Computed values

Within GGA-PBEsol, Fe<sub>2</sub>Ni<sub>3</sub>Cu (P4/mmm, No. 123) is found to have a cell length a of 2.481 Å, a unit cell dimension c of 10.50 Å, a calculated density of 9.030 g/cc and a mean nearest-neighbour distance of 2.465 Å.

Within r²SCAN, Cs6OPo2 (P-3m1) is found to have a mean atomic volume of 44.9 Å³ per atom.

Within r²SCAN, ThCr2Si2-type LaPd<sub>2</sub>As<sub>2</sub> (keeping the CaPd<sub>2</sub>As<sub>2</sub> lattice) is found to have a mean nearest-neighbour distance of 2.655 Å and a ⟨d⟩ from the La site to its 16 NNs of 3.314 Å.

Within GGA-PBEsol, Bi<sub>2</sub>O<sub>2</sub>Se (I4/mmm, No. 139) (+1.5% [001] uniaxial strain, lateral dimensions fixed) is found to have a theoretical minimum direct band gap of 1.420 eV.

Within MACE-MPA-0 (machine-learned potential), Pb<sub>2</sub>HgSeTe<sub>2</sub> (P1, No. 1) is found to have a G<sub>Hill</sub> of 11.70 GPa, an E<sub>VRH</sub> of 29.95 GPa, an isotropic Poisson ratio (VRH) of 0.280, a longitudinal wave speed c<sub>L</sub> in a polycrystal of 2.208 km s⁻¹, a transverse sound velocity v<sub>t</sub> of the polycrystalline aggregate of 1.222 km s⁻¹ and a Debye temperature from elastic constants of 125.7 K.

Mo3Ni (Pm-3n) was studied in DFT-LDA, where its lowest ω<sub>opt</sub>(Γ) (< 0 if imaginary) equals 110.2 cm^-1.

Within N12, SrPbP (P4/nmm, No. 129) (external pressure of 3 GPa) is found to have a theoretical VBM–CBM gap of 0.00 eV.

Experiment gives KHF2 (I4/mcm) a volume of 13.68 Å³/atom (diffraction). KHF2 (R-3m) was studied in optPBE-vdW, where its mean atomic volume equals 17.4 Å³ per atom.

Cu2GeSSe2 (Cmc21) (+1.2% biaxial strain in the (010) plane) was studied in GGA-PBEsol, where its lowest ω<sub>opt</sub>(Γ) (< 0 if imaginary) equals 52.65 cm^-1.

Within GGA-PBEsol, NbPdGe (I4/mmm, No. 139) is found to have an electron-phonon resistivity at 300 K of 52.6 μΩ cm.

Within r²SCAN, Zr<sub>2</sub>CO (R-3m, No. 166) is found to have a cell length a of 3.281 Å, a unit cell dimension c of 16.29 Å, a calculated density of 6.903 g/cc, a mean nearest-neighbour distance of 2.300 Å, a minimum first-shell distance around C of 2.268 Å and a maximum first-shell bond length around carbon of 2.268 Å.

Li<sub>2</sub>CdTi<sub>6</sub>C<sub>3</sub> (Cm, No. 8) was studied in GGA-PBEsol, where its bulk modulus B equals 89 GPa.

Within HSE06+D3(BJ), N<sub>2</sub>S<sub>3</sub>O<sub>2</sub> (C2/c, No. 15) is found to have a theoretical VBM–CBM gap of 2.33 eV.

Within r²SCAN, tetragonal AsGaS₄ (I4̄, #82) (remark: doubtful) is found to have a hole effective mass m<sub>h</sub>* harmonically averaged over directions of 1.009 m0.

Lu<sub>3</sub>InS<sub>6</sub> (R3, No. 146) was studied in HSE, where its theoretical VBM–CBM gap equals 2.82 eV.

Within r²SCAN, Cs<sub>3</sub>TeO<sub>4</sub>H (P-43m, No. 215) (remark: without LO-TO splitting) is found to have a highest Γ-point phonon frequency of 782 cm^-1.